Computed values

Task: estimate the GW (G0W0@r2SCAN) result for BaSr3O4 (space group Pm-3m).
Answer: calculated minimum direct energy gap 4.214 eV

Q: What does LDA give for Ga4Al3As7 (space group R3) (remark: doubtful: it includes the strain energy of another functional's geometry)?
A: The heat of formation is -0.38 eV/atom.

Q: What does revTPSS give for CrNi2Rh (space group P4/mmm)?
A: The density of states within about 0.2 eV of the Fermi energy is 1.229 states/eV per atom, the Fermi-surface average of v_F is 2.493 10⁵ m/s, the spin polarization around the Fermi energy is 60.68 % and the max. atomic spin moment m_s is 2.215 μB.

Q: What does vdW-DF2 give for BaSr2Mg3O6 (space group C2) (+4.5% shear strain between [100] and [010])?
A: The calculated minimum direct energy gap is 3.358 eV.

Q: What does mBEEF give for CsCl-type ScP?
A: The density of states within about 0.2 eV of the Fermi energy is 0.419 states/eV per atom.

Task: estimate the HSE06 result for Fr2TiH6 (space group P-3m1).
Answer: volumetric mass density 4.533 g cm⁻³, mean NN distance 2.137 Å, cell parameter a 6.367 Å, unit cell dimension c 5.216 Å and average of the 6 shortest interatomic distances from the Ti site 1.820 Å

Task: estimate the SCAN result for Ti4RuAu (space group P4/mmm).
Answer: volume 15.9 Å3/atom

Task: estimate the PBEsol result for BaTlO3 (space group Pm-3m).
Answer: heat of formation -1.37 eV/atom

Experimentally, Mg0.5Zn0.5O (alloy) has a band gap of 4.5 eV (film).
Task: estimate the PBEsol result for MgZnO2 (space group Cm) (under biaxial strain of +1.6% in the (001) plane).
Answer: calculated bandgap energy 1.75 eV

Task: estimate the PET-OMat-S (machine-learned potential) result for La4CuIn3 (space group P4/mmm).
Answer: bulk modulus B_0 47 GPa

Task: estimate the PET-MAD-S 1.6 (machine-learned potential) result for CdZn3S2Se2 (space group Pmm2) (remark: without LO-TO splitting).
Answer: top zone-centre optical mode 308 1/cm

Task: estimate the AM05 result for In5AlAs3Sb3 (space group Amm2).
Answer: calculated bandgap energy 0.00 eV

Task: estimate the MS-B86bl result for Ir2Si (space group P-62m).
Answer: density of states within about 0.2 eV of the Fermi energy 0.881 states/eV per atom

Task: estimate the PBEsol result for Ni8In2Sb (space group C2/m).
Answer: volumetric mass density 9.402 g cm⁻³, mean NN distance 2.396 Å, cell parameter a 6.722 Å, length of lattice vector b 12.73 Å, unit cell dimension c 4.377 Å and ∠(a, c) of the conventional cell 129.3 °

In experiments on Pd3Fe (Pm-3m), the saturation moment per atom is 1.1 μB (magnetic induction).
Task: estimate the PBEsol result for Pd3Fe (space group P6_3/mmc).
Answer: magnetization M 1.04 μ_B/atom

Q: What does PET-OMat-S (machine-learned potential) give for MgK2SiTeSe3 (space group Cm)?
A: The heat of formation is -0.94 eV/atom.

In the lab, NpNi2 (Fd-3m) shows a volume of 14.90 Å³/atom (diffraction).
Q: What does r²SCAN give for NpNi2 (space group R-3m)?
A: The volume is 14.6 Å3/atom.

Q: What does rVV10 give for C18H12Br4 (space group P-1) (under biaxial strain of +1.2% in the (001) plane)?
A: The calculated bandgap energy is 1.26 eV.

Measurements on C4H12F4O2S2Sn2 (P-1) at ambient pressure find a volume of 11.90 Å³/atom (100 K, diffraction).
Q: What does rVV10 give for C4H12F4O2S2Sn2 (space group P-1) (pressurized to 6 GPa)?
A: The volume is 9.3 Å3/atom.

Experimentally, FePb2TaO6 (alloy, R3m) has an ordered moment of 3.08 μB (for Fe, 10 K, neutron powder diffraction).
Task: estimate the PBE0-1/3 result for FePb2TaO6 (space group I4/m) (remark: not the ground state).
Answer: max. atomic spin moment m_s 4.308 μB

Q: What does MACE-MPA-0+D3(BJ) (machine-learned potential) give for HgZn4Se2Te3 (space group R3m)?
A: The volume is 27.5 Å3/atom.

Task: estimate the GW (G0W0@PBE) result for MgCa (space group Pm-3m).
Answer: density of states within about 0.2 eV of the Fermi energy 0.819 states/eV per atom

Q: What does PBEsol give for Sr3MoO6 (space group P21/c) (+2% biaxial strain in the (100) plane)?
A: The strain energy E_s is 5.457 meV/atom and the average in-plane stress (tensile positive) is 3.272 GPa.

Q: What does PET-OMAD-S (machine-learned potential) give for La4Al3 (space group R-3) (remark: without LO-TO splitting)?
A: The top zone-centre optical mode is 227 1/cm.

Q: What does PBEsol give for PdNi2Co2In (space group P3m1)?
A: The density of states within about 0.2 eV of the Fermi energy is 0.989 states/eV per atom, the spin polarization around the Fermi energy is -52.97 % and the max. atomic spin moment m_s is 1.818 μB.

Task: estimate the PET-OMAD-S (machine-learned potential) result for Ti6ScInN2 (space group P4/mmm).
Answer: G_H 58.70 GPa, Young's modulus E in the Hill approximation 155.1 GPa, second-order elastic constant C11 211.8 GPa, second-order elastic constant C12 115.7 GPa, second-order elastic constant C13 113.3 GPa and second-order elastic constant C33 196.2 GPa

Task: estimate the r²SCAN result for TlSe-type InGaTe2 (ε = +3% along [100], all other strain components zero).
Answer: mean NN distance 2.841 Å, shortest Te–neighbor distance in the first coordination shell 2.657 Å and longest Te bond length in the first coordination shell 2.657 Å

Task: estimate the r²SCAN result for Mg4TiSnO8 (space group P-1) (remark: doubtful).
Answer: harmonic mean of the directional hole effective masses 2.206 m₀

Q: What does LDA give for CsRbLa2O4 (space group P-6m2) (under uniaxial strain of -2% in the [1-100] direction)?
A: The calculated bandgap energy is 2.95 eV.

Q: What does r²SCAN give for K2AgMnBr6 (space group C2/m) (ferromagnetic)?
A: The magnetization M is 0.40 μ_B/atom.

Task: estimate the PBEsol result for Ti5Ni6Cu (space group Immm).
Answer: heat of formation -0.35 eV/atom

Task: estimate the PET-OMat-S (machine-learned potential) result for ReFe2Si (space group Fm-3m).
Answer: bulk modulus B_0 262 GPa